DFT results

Calculations on a neutral v_{Se} center (site 7 of 7) in MgZn6Se7 (R3m) (42-atom cell) with HSE06 yield a calculated largest energy gap near the Fermi level of 2.425 eV and a calculated ε(lowest unoccupied) − ε(highest occupied) of 2.425 eV.
Calculations on a neutral v_{Sn} center (site 1 of 3) in Sr2CaZn3Sn4 (P-4m2) (30-atom cell) with HSE06 yield a density of states within about 0.4 eV of the Fermi energy of 0.218 states/eV per atom.
Calculations on HfSe5 (Cmcm) with r²SCAN+D3(BJ)-ATM+SOC yield a volume per atom of 26.2 Å^3/atom.
Calculations on a 2D sheet of Sn3O4 (P21/c) (1 layer) with HSEsol yield a calculated E_g of 3.66 eV. When Sn3O4 (P21/c) is measured, the band gap is 2.61 eV (nanostructure, diffuse reflectance).
Calculations on the (10-11) facet of BaMg2Ag2Ga2 (R-3m) (11.6 Å film) with optB88-vdW yield a work function Φ of 3.69 eV.
With mBEEF, we obtain for a neutral Cu_{i} center in YPt2Cu2 (I4/mmm) (25-atom cell) a density of states within about 0.4 eV of the Fermi energy of 0.364 states/eV per atom.
Calculations on a neutral v_{Rh} center (site 2 of 3) in W3Rh5 (Amm2) (32-atom cell, W-rich) with r²SCAN yield a defect formation energy of 2.62 eV.
Calculations on Ge8Se5S3 (Cm) with r²SCAN+rVV10 yield an average nearest-neighbor distance around S (CN = 3) of 2.430 Å and an average nearest-neighbor distance around Se (CN = 3) of 2.539 Å.
Calculations on the (001) facet of LaScO3 (P21/m) (19.2 Å film) with LDA yield an ionization potential (IP) of 5.62 eV.
With WC, we obtain for CsNa2TaSe2S2 (Fmm2) (remark: doubtful: it includes the strain energy of another functional's geometry) an energy relative to the composition-weighted average of CsNa2TaS4 and CsNa2TaSe4 in their I-42m forms of -5.072 meV atom⁻¹.
With r²SCAN, we obtain for KSO4 (P-1) a unit-cell parameter a of 5.096 Å, a unit cell dimension b of 5.517 Å and a c lattice constant of 7.044 Å. Experimentally, KSO4 (P-1) has a = 5.115 Å (single crystal, single-crystal X-ray diffraction, on the paper's own axes).
Calculations on Ta3Ir5 (Cmmm) with GGA-PBEsol yield a density of states within about 0.4 eV of the Fermi energy of 0.680 states/eV per atom.
Calculations on the (100) facet of Pd3Cu7 (C2/m) (12.9 Å film) with HISS (remark: doubtful: it includes the strain energy of another functional's geometry) yield a surface energy γ of 1.52 J/m².
Calculations on a Mo_{Ti} center in TiMnCu4In2 (P4/mmm) (1 in 4) with GGA-PBEsol yield a ΔE_sub of 1.73 eV.
Calculations on Ti2PtSe6 (P-31m) with rev-vdW-DF2 yield an E_form of -0.84 eV atom⁻¹.
With GGA-PBEsol, we obtain for CaPtPdGa2 (P4/nmm) a volume per atom of 18.3 Å^3/atom.
Calculations on a Fe_{Ga} center (site 1 of 6) in Ga6TeSe5 (P3m1) (1 in 18) with rVV10 (remark: doubtful: the moment doesn't fit the electron count, so bands are partly filled on this k-mesh) yield a net spin magnetization integrated over the cell of 4.153 μB and a maximum spin magnetic moment on a single atom of 3.199 μB.
Calculations on the (010) facet of Sn6S2SeTe3 (C2/m) (6.4 Å film) with HSE06 (remark: doubtful: it includes the strain energy of another functional's geometry) yield a surface energy γ of 0.44 J/m².
Calculations on Rb2NaRhCl6 (P-3m1) with PET-OMAD-S (machine-learned potential) yield an E_form of -1.48 eV atom⁻¹.
With PET-OMat-S+D3(BJ) (machine-learned potential), we obtain for the (100) surface of Mg2Zn3S5 (Imm2) (5.8 Å film) a surface energy γ of 0.74 J/m².
With HSE12, we obtain for SiC (P42/mnm) a m_e* of 0.35 m0. In the lab, SiC (α, wurtzite, P63mc) shows an electron mass of 0.6 m_e.
With r²SCAN, we obtain for the (101) surface of V6Ga2C (I4/mmm) (4.4 Å film) a surface energy γ of 2.29 J/m².
With r²SCAN, we obtain for a neutral Ar interstitial in Ca4AuZn (P4/mmm) (24-atom cell) a density of states within about 0.4 eV of the Fermi energy of 0.701 states/eV per atom.
Calculations on Pb4SnS2Se3 (R-3m) with GGA-PBEsol yield a volume per atom of 26.9 Å^3/atom.
With vdW-DF3-opt1, we obtain for Sr substituting for Ti (site 2 of 2) in D024 TiPt3 (P63/mmc) (1 in 12) a density of states within about 0.4 eV of the Fermi energy of 0.491 states/eV per atom.
Calculations on a neutral Ni vacancy (next to 10 Ni and 2 Sb) in Ni8Sb (I4/mmm) (27-atom cell, Ni-rich) with SevenNet-l3i5 (machine-learned potential) yield a defect formation energy of 0.64 eV.
With GGA-PBEsol, we obtain for a neutral Y vacancy in Y2SiS (I41/amd) (32-atom cell) a density of states within about 0.4 eV of the Fermi energy of 0.412 states/eV per atom.
With rVV10, we obtain for a 2D sheet of CdHgTe2 (P21/c) (1 layer) a cleavage energy E_cl of 0.43 J/m².
Calculations on a Co_{Ni} center in ZrIr2Ni (P4/mmm) (1 in 8) with r²SCAN yield a density of states within about 0.4 eV of the Fermi energy of 0.721 states/eV per atom.
With r²SCAN, we obtain for a neutral v_{Y} center (site 1 of 5) in Y12In3Al (P4/mmm) (32-atom cell) a density of states within about 0.4 eV of the Fermi energy of 1.150 states/eV per atom.
With SevenNet-0 (machine-learned potential), we obtain for Rh5Zn (P4/mmm) a frequency of the lowest Γ-point optical mode (negative values denote imaginary frequencies) of 59.39 1/cm.
Calculations on the (001) surface of Zr2Nb2C3 (C2/m) (5.3 Å film) with MS-PBEl (remark: doubtful: it includes the strain energy of another functional's geometry) yield a surface energy γ of 2.28 J/m².